Simulation summary

compound; space group; system; expt.; method; remark; result
U₃AsN₄; P4/mmm, tetragonal; -; -; r2SCAN; -; average volume per atom 15.3 A^3/atom
PbLi₂S₂; P3m1, trigonal; -; -; a learned potential, on a structure that the potential relaxed and DFT didn't; -; "MLIP-relaxed volume (no DFT relaxation) 20.59 A^3/atom; MLIP formation energy (MLIP-relaxed structure, no DFT relaxation) -1.030 eV atom⁻¹; ML-potential decomposition energy (negative if stable, structure relaxed by the potential and not by DFT) 106 meV atom⁻¹"
Mo₃B₂; P4/mbm, tetragonal; -; density = 9.07 g/cm³ (tetragonal, theoretical density from lattice); r2SCAN; -; "density ρ 9.05 g cm⁻³; formation energy ΔE_cp relative to the most competing phases 21 meV atom⁻¹; energy of cohesion 6.25 eV atom⁻¹; total DOS at the Fermi energy 0.47 per eV per atom"
FeCuSr₂O₆; Fm3̄m, cubic; -; -; r²SCAN+U; -; ΔH_f -1.91 eV atom⁻¹
PdRb₂P₂; Cmcm, orthorhombic; -; -; PBE; -; ΔH_f -0.53 eV atom⁻¹
Re₅VB₂; Amm2, orthorhombic; -; -; r2SCAN; -; ΔH_f -0.33 eV atom⁻¹
PdGdTe; F4̄3m, cubic; -; -; PBE; -; "density ρ 8.54 g cm⁻³; formation energy ΔE_cp relative to the most competing phases 201 meV atom⁻¹; energy of cohesion 4.24 eV atom⁻¹; total DOS at the Fermi energy 1.15 per eV per atom"
V₄LiO₈; C2/m, monoclinic; -; -; r²SCAN+U; the magnetic order is undecided; "largest atomic magnetic moment 1.14 μ_B; J_s 0.00 T; absolute DOS spin polarization at E_F 0.0 %; E(lowest non-FM order) − E(FM) -3 meV per magnetic atom"
Mn₅O₈; C2/m, monoclinic; -; volume = 10.42 Å³/atom (diffraction); PBE+U; -; average volume per atom 11.1 A^3/atom
V₃MgO₆; P1, triclinic; element: V; -; PBEsol+U+V (U and V by linear response); -; maximum atomic moment m_max within PBEsol+U+V 1.53 μ_B
MgH₂; P4/nmm, tetragonal; -; MgH2 (P42/mnm): density = 1.45 g/cm³, cohesive energy = 2.274 eV per atom (enthalpy of atomisation at 298 K); r2SCAN; -; "density ρ 1.72 g cm⁻³; energy of cohesion 2.28 eV atom⁻¹"
Cr₃Al₅Mn₄O₁₆; P2/m, monoclinic; -; -; r²SCAN+U; -; magnetization M 0.00 μB per atom
Ti6Os2Zn; Fmmm; -; -; r²SCAN+rVV10; -; ΔH_f -0.41 eV atom⁻¹
RuP₄; C2/c, monoclinic; -; -; r2SCAN; -; magnetization M 0.00 μB per atom
PdFe₃Sm₄O₁₂; P2₁/c, monoclinic; -; -; r2SCAN; 4f moments left out; "largest atomic magnetic moment 3.79 μ_B; E(lowest non-FM order) − E(FM) -224 meV per magnetic atom"
BiPbCsBr₆; P2₁, monoclinic; gap: HSE06, wavelength: 589, thickness: 500; -; an independent-particle absorption spectrum (r²SCAN+rVV10, shifted to HSE06's gap); -; Abbe no. 14.1
MnMgLa₂O₆; Fm3̄m, cubic; -; -; r²SCAN+U; -; ΔH_f -3.17 eV atom⁻¹
HgI₂; Pa3̄, cubic; -; HgI2 (α, tetragonal, red, P42/nmc): density = 6.36 g/cm³ (293 K); vdW-DF3-opt2; -; "density ρ 5.86 g cm⁻³; formation energy ΔE_cp relative to the most competing phases 67 meV atom⁻¹"
Mn₄NCl₅; C222, orthorhombic; -; -; r²SCAN+U+rVV10; -; average volume per atom 22.4 A^3/atom
sulvanite (VCu₃S₄); -; -; density = 4 g/cm³ (sulvanite, specific gravity); r²SCAN+rVV10; -; "density ρ 4.04 g cm⁻³; formation energy ΔE_cp relative to the most competing phases -98 meV atom⁻¹; energy of cohesion 4.40 eV atom⁻¹"
GaInCu₂Se₄; I4̄, tetragonal; -; -; HSEsol; -; "calculated direct band gap 1.12 eV; density ρ 5.75 g cm⁻³; formation energy ΔE_cp relative to the most competing phases 3 meV atom⁻¹"
TiAlSi; Cmcm; -; -; r2SCAN; -; "shear modulus 99 GPa; Young's modulus 236 GPa"
Mn₂MgSr₂Sb₂O₂; I4/mmm, tetragonal; double counting: following, kelvin: 600; -; PBEsol+DMFT at 600 K; -; relative spectral weight of the magnetic ions at the poorer edge of that gap 27 %
Sr2NiUO6; R-3; -; -; r²SCAN+U; -; calculated electronic band gap 1.93 eV
Al₃Pt₅; Pbam, orthorhombic; -; density = 15.342 g/cm³ (X-ray); PBE; -; "density ρ 14.74 g cm⁻³; formation energy ΔE_cp relative to the most competing phases -6 meV atom⁻¹; energy of cohesion 5.65 eV atom⁻¹; total DOS at the Fermi energy 0.32 per eV per atom"
RaIBr; Pnma, orthorhombic; -; -; r²SCAN+rVV10; -; "density ρ 6.08 g cm⁻³; formation energy ΔE_cp relative to the most competing phases -46 meV atom⁻¹; energy of cohesion 3.87 eV atom⁻¹"
NaAlCrO5; P21; no spin; -; r²SCAN+U; -; density ρ 2.54 g cm⁻³
IrLi₃; Fm3̄m, cubic; -; -; r2SCAN; -; magnetization M 0.00 μB per atom
SnMnTi; P4/nmm, tetragonal; -; -; r2SCAN; -; ΔH_f -0.24 eV atom⁻¹
PdCrCl6; C2/m; -; -; PBEsol+DMFT at 600 K; -; relative spectral weight of the magnetic ions at the poorer edge of that gap 39 %
TaCsB₂O₆; Amm2, orthorhombic; -; -; HSE06; -; calculated direct band gap 5.25 eV
GdRbO₂; R3̄m, rhombohedral; -; -; HSE06; -; ΔH_f -2.67 eV atom⁻¹